Task: estimate the HSE result for the point defect Pb_Sn in Cd3Se4Sn [I-42m, #121] (substituted fraction x = 1/4).
Answer: calculated maximum bandgap in the neighbourhood of the Fermi energy 1.536 eV and calculated energy gap between occupied and unoccupied states 1.536 eV

Q: What does GGA-PBEsol give for In2Ga3Al3P8 [Pm]?
A: The calculated maximum bandgap in the neighbourhood of the Fermi energy is 1.290 eV and the calculated energy gap between occupied and unoccupied states is 1.290 eV.

Task: estimate the MS1 result for SrHfP2O8 [C2/m].
Answer: calculated maximum bandgap in the neighbourhood of the Fermi energy 5.212 eV and calculated energy gap between occupied and unoccupied states 5.212 eV

Task: estimate the r²SCAN result for the point defect Fe_i⁰ in AlFeGd3S7 [P6_3, #173] (supercell size: 24 atoms).
Answer: calculated maximum bandgap in the neighbourhood of the Fermi energy 0.638 eV and calculated energy gap between occupied and unoccupied states 0.638 eV

Experiment gives undoped Si (phase not stated) a band gap of 1.12 eV (near room temperature).
Q: What does HSE give for the point defect P_Si (site 6 of 9) in elemental silicon [P2_1/m, #11] (substituted fraction x = 1/36)?
A: The calculated maximum bandgap in the neighbourhood of the Fermi energy is 0.954 eV and the calculated energy gap between occupied and unoccupied states is 0.000 eV.

When YTaO4 (P2/c) is measured, the optical gap is 5.1 eV (at an unstated temperature, from absorption and luminescence, on a powder).
Q: What does GW (G0W0@HSE06) give for M'-YTaO4 [P2/c]?
A: The calculated maximum bandgap in the neighbourhood of the Fermi energy is 6.305 eV and the calculated energy gap between occupied and unoccupied states is 6.305 eV.

Task: estimate the mTASK result for the point defect V_Pd⁰ in PdRb2SSe [Imm2, #44] (supercell size: 35 atoms) (remark: doubtful: the run may have ended in a false, metastable or unconverged electronic or spin state).
Answer: calculated maximum bandgap in the neighbourhood of the Fermi energy 0.770 eV and calculated energy gap between occupied and unoccupied states 0.721 eV

Q: What does HSE give for the point defect Cs_Rb⁰ in CsI2K2ORb [I4mm, #107] (supercell size: 35 atoms)?
A: The calculated maximum bandgap in the neighbourhood of the Fermi energy is 2.556 eV and the calculated energy gap between occupied and unoccupied states is 2.556 eV.

Q: What does HSE06+D3(BJ) give for the point defect V_S⁰ (site 3 of 3) in ordered InTe0.25Se0.375S0.375 [Pm, #6] (supercell size: 32 atoms)?
A: The calculated maximum bandgap in the neighbourhood of the Fermi energy is 0.749 eV and the calculated energy gap between occupied and unoccupied states is 0.749 eV.

Task: estimate the HSE result for a neutral Si-on-Ge antisite (site 8 of 9) in SnGe9Si2 [Cm] (36-atom cell).
Answer: calculated maximum bandgap in the neighbourhood of the Fermi energy 0.548 eV and calculated energy gap between occupied and unoccupied states 0.548 eV

Q: What does DD-PBE0 give for the point defect Cr_Hg in Cu2HgS4Si [Pmn2_1, #31] (substituted fraction x = 1/4) (remark: doubtful)?
A: The calculated maximum bandgap in the neighbourhood of the Fermi energy is 1.049 eV.

Task: estimate the DD-PBE0 result for the point defect Sb_Mg (4-fold site) in ordered inverse spinel dimagnesium titanate (substituted fraction x = 1/8) (remark: doubtful).
Answer: calculated maximum bandgap in the neighbourhood of the Fermi energy 2.313 eV

Q: What does GW (G0W0@HSE06) give for MgS4SnTl2 [I-42m, #121]?
A: The calculated maximum bandgap in the neighbourhood of the Fermi energy is 1.955 eV and the calculated energy gap between occupied and unoccupied states is 1.955 eV.

Q: What does LDA give for the point defect V_Mg⁰ in Ge2I6Mg [P-1, #2] (supercell size: 36 atoms)?
A: The calculated maximum bandgap in the neighbourhood of the Fermi energy is 2.222 eV and the calculated energy gap between occupied and unoccupied states is 0.000 eV.

Task: estimate the r²SCAN result for the point defect Na_Ga (site 1 of 3) in Ga7Te10 [R32, #155] (substituted fraction x = 1/14).
Answer: calculated maximum bandgap in the neighbourhood of the Fermi energy 0.757 eV and calculated energy gap between occupied and unoccupied states 0.757 eV

Q: What does HSE give for Hg2Zn2STe3 [Cm]?
A: The calculated maximum bandgap in the neighbourhood of the Fermi energy is 0.658 eV and the calculated energy gap between occupied and unoccupied states is 0.658 eV.

Q: What does evGW@r2SCAN give for In substituting for Ga (next to 3 N and 1 P) in Ga3N2P [R3] (1 in 24)?
A: The calculated maximum bandgap in the neighbourhood of the Fermi energy is 1.051 eV and the calculated energy gap between occupied and unoccupied states is 1.051 eV.

Task: estimate the GFN1-xTB (tight binding) result for the point defect B_Si (site 3 of 7) in Ge5Si7 [Pm, #6] (substituted fraction x = 1/14).
Answer: calculated maximum bandgap in the neighbourhood of the Fermi energy 0.329 eV and calculated energy gap between occupied and unoccupied states 0.000 eV

When undoped LiNbO3 (R3c) is measured, the optical gap is 3.7 eV (single crystal).
Task: estimate the r2SCAN+rVV10 result for Ir substituting for Nb in ilmenite-type LiNbO3 [R-3] (1 in 8).
Answer: calculated maximum bandgap in the neighbourhood of the Fermi energy 1.794 eV and calculated energy gap between occupied and unoccupied states 0.394 eV

Q: What does HSE give for a nanosheet of IScTe?
A: The calculated maximum bandgap in the neighbourhood of the Fermi energy is 1.665 eV and the calculated energy gap between occupied and unoccupied states is 1.665 eV.

Measurements on NbS4Tl3 (I-43m) find a band gap of 2.58 eV.
Task: estimate the HSE result for NbS4Tl3 [I-43m, #217].
Answer: calculated maximum bandgap in the neighbourhood of the Fermi energy 3.199 eV and calculated energy gap between occupied and unoccupied states 3.199 eV

When Al2O3 (α (sapphire), R-3c) is measured, the band gap is 8.8 eV.
Task: estimate the HSE result for aluminum(III) oxide [Pbcn, #60].
Answer: calculated maximum bandgap in the neighbourhood of the Fermi energy 7.502 eV and calculated energy gap between occupied and unoccupied states 7.502 eV

Task: estimate the DD-r2SCANH result for ZrTiGe2O8 [Cm].
Answer: calculated maximum bandgap in the neighbourhood of the Fermi energy 5.600 eV and calculated energy gap between occupied and unoccupied states 5.600 eV

Experimentally, Ag2SeO3 (P21/c) has a band gap of 3.72 eV (powder, diffuse reflectance).
Q: What does GGA-PBEsol give for silver(I) selenite [P2_1/c, #14]?
A: The calculated maximum bandgap in the neighbourhood of the Fermi energy is 1.694 eV and the calculated energy gap between occupied and unoccupied states is 1.694 eV.

Q: What does B3LYP give for the point defect Sc_Al⁰ in AlGaN3Sc [Cmc2_1, #36] (supercell size: 24 atoms)?
A: The calculated maximum bandgap in the neighbourhood of the Fermi energy is 4.814 eV and the calculated energy gap between occupied and unoccupied states is 4.814 eV.

Task: estimate the HSE result for the point defect V_In⁰ (site 3 of 8) in a sheet of ordered InSe0.75S0.25 (supercell size: 32 atoms) (remark: doubtful: a missing or small moment may come from starting with too little spin, or none).
Answer: calculated maximum bandgap in the neighbourhood of the Fermi energy 1.197 eV, net spin magnetisation per cell 0.000 μ_B and highest spin moment of any atom 0.000 μ_B

Task: estimate the HSE06+D3(BJ) result for ordered Hf0.75Ti0.25S1.75Se0.25 [Cm, #8].
Answer: calculated maximum bandgap in the neighbourhood of the Fermi energy 1.225 eV and calculated energy gap between occupied and unoccupied states 1.225 eV

Task: estimate the HSE result for the point defect V_S⁰ (site 1 of 2) in ordered ZnS0.75Te0.25 [Amm2, #38] (supercell size: 32 atoms).
Answer: calculated maximum bandgap in the neighbourhood of the Fermi energy 1.831 eV and calculated energy gap between occupied and unoccupied states 1.831 eV

Q: What does PBE0 give for Cd2OS [I-42d, #122]?
A: The calculated maximum bandgap in the neighbourhood of the Fermi energy is 1.942 eV and the calculated energy gap between occupied and unoccupied states is 1.942 eV.

Experiment gives Ga2Te5 (I4/m) a smallest direct gap of 1.36 eV (film, optical absorption corrected for scattering).
Q: What does r²SCAN give for the point defect In_Ga in digallium pentatelluride [I4/m, #87] (substituted fraction x = 1/8)?
A: The calculated maximum bandgap in the neighbourhood of the Fermi energy is 1.301 eV and the calculated energy gap between occupied and unoccupied states is 1.301 eV.

Q: What does B3PW91 give for CSi11 [Pmm2, #25] (remark: doubtful)?
A: The calculated maximum bandgap in the neighbourhood of the Fermi energy is 0.622 eV and the calculated energy gap between occupied and unoccupied states is 0.622 eV.

Task: estimate the HSE result for a sheet of Sn2PtS5Se.
Answer: calculated maximum bandgap in the neighbourhood of the Fermi energy 2.397 eV and calculated energy gap between occupied and unoccupied states 2.397 eV